First-principles data

monoclinic CaTiBr5 [C2/c, No. 15]
functional: HISS
volume: 31.8 Å³/atom

trigonal CaScCu2Ge2 [P-3m1, No. 164]
functional: r²SCAN
energy of formation: -0.62 eV/atom

rhombohedral CdLa2MnO6 [R-3, No. 148]
functional: GGA-PBEsol
remark: without LO-TO splitting
top optical phonon: 661 cm-1

orthorhombic MgCdZnHgTe4 [Pmm2, No. 25], ε_[010] = +2%, uniaxial
functional: TASK
computed band gap: 1.68 eV

tetragonal Ca2SnO4 [I4/mmm, No. 139], at 16 GPa
functional: r²SCAN
shear modulus (Hill average): 91.21 GPa
Young's modulus (Hill average): 238.2 GPa
elastic constant C12: 86.58 GPa
elastic constant C13: 129.3 GPa
elastic constant C33: 374.7 GPa

rhombohedral CaAl2Bi2 [R-3m, No. 166]
functional: r²SCAN
density: 5.594 g/cm³
mean distance to the nearest neighbour: 2.796 Å
lattice constant a: 4.423 Å
lattice constant c: 26.91 Å
mean distance from the Bi site to its 3 nearest neighbours: 2.795 Å

CdHgZn2S4 [P1]
functional: r²SCAN
volume: 22.5 Å³/atom

LaCuGe [P63/mmc]
functional: r²SCAN
volume: 22.0 Å³/atom

rhombohedral Ba2CoB2O6 [R-3m, No. 166]
functional: optB88-vdW
net moment: 0.27 μB/atom

USbSe [P4/nmm]
functional: GGA-PBEsol
elastic constant C13: 28.78 GPa
elastic constant C33: 150.6 GPa
elastic constant C44: 46.51 GPa
largest spin moment on one atom: 2.237 μB
Poisson's ratio (Hill average): 0.291
experiment: ordered moment 1.5 μB (ZrSiS type, for U)

tetragonal Ti3NbAl2 [P4/mmm, No. 123]
functional: r2SCAN-L
computed band gap: 0.00 eV

B1 ZnTe
functional: r²SCAN
volume: 23.4 Å³/atom
experiment: ZnTe (F-43m): volume 28.08 Å³/atom (diffraction)

orthorhombic CBrN [Imm2, No. 44]
functional: r2SCAN+D4
computed smallest direct gap: 5.575 eV

monoclinic YLuCl2Br4 [C2, No. 5]
functional: r2SCANh
computed band gap: 5.34 eV

hexagonal Hf6HgBi2 [P-62m, No. 189]
functional: GGA-PBEsol
density of states within about 0.2 eV of the Fermi level: 0.532 states/eV per atom
shear modulus (Hill average): 48.74 GPa
Young's modulus (Hill average): 128.7 GPa
elastic constant C11: 189.5 GPa
elastic constant C12: 99.60 GPa
elastic constant C13: 89.63 GPa

monoclinic ZnAlInS2Te2 [C2, No. 5]
functional: r²SCAN
volume: 27.7 Å³/atom

t-HfO2
functional: HSE
volume: 11.1 Å³/atom
experiment: HfO2 (P21/c): volume 11.53 Å³/atom (diffraction)

Hg2PoTe [P4/mmm], +3% uniaxial strain along [110]
functional: r²SCAN
mean transverse strain: -0.753 %

rhombohedral PdAu [R-3m, No. 166]
functional: AM05
energy of formation: -0.06 eV/atom

monoclinic Ba5SnS6 [C2/m, No. 12]
functional: HSE
volume: 31.5 Å³/atom

orthorhombic Ca2Co2SiN [Immm, No. 71]
functional: GGA-PBEsol
energy of formation: -0.70 eV/atom

tetragonal HgZn4S3Se2 [I-4m2, No. 119]
functional: Stillinger-Weber (force field)
bulk modulus: 73 GPa

tetragonal PtS [P42/m, No. 84], +1.5% shear, axes [100] and [001]
functional: GGA-PBEsol
remark: doubtful: the gap is so narrow that the bands may be inverted
hole mass (harmonic mean over directions): 0.621 m_e

rhombohedral HfZr7C4O [R3m, No. 160]
functional: GGA-PBEsol
remark: without LO-TO splitting
top optical phonon: 610 cm-1

rhombohedral Hf3Ru4Al [R-3m, No. 166]
functional: PET-OMat-S (machine-learned potential)
bulk modulus: 196 GPa

triclinic HgZnSeTe [P1, No. 1], 58% unlike-species pairs, P1 ordering
functional: r²SCAN
mean electron mass: 0.04 m_e

tetragonal NiCo6In [P4/mmm, No. 123]
functional: LDA
lowest optical phonon at the zone centre (negative if imaginary): 98.19 cm⁻¹

MoFe2Ni5 [I4/mmm]
functional: GGA-PBEsol
remark: doubtful
energy of formation: 0.02 eV/atom

D022 VPt3 [I4/mmm], +2.4% biaxial strain in the (001) plane
functional: GGA-PBEsol
net moment: 0.07 μB/atom
experiment: unstrained VPt3 (I4/mmm): saturation moment per atom 0.025 μB (4.2 K, high-field magnetization to 150 kOe)

Sb2Se3 [R-3m], at 2 GPa
functional: SG4
remark: doubtful
density of states within about 0.2 eV of the Fermi level: 0.423 states/eV per atom

ilmenite NiTiO3 [R-3, No. 148]
functional: r²SCAN
largest spin moment on one atom: 1.643 μB
experiment: ordered moment 2.3 μB (for Ni, neutron diffraction)

orthorhombic Au3RuF7 [Imm2, No. 44]
functional: r²SCAN
remark: doubtful: it includes the strain energy of another functional's geometry
energy of formation: -1.16 eV/atom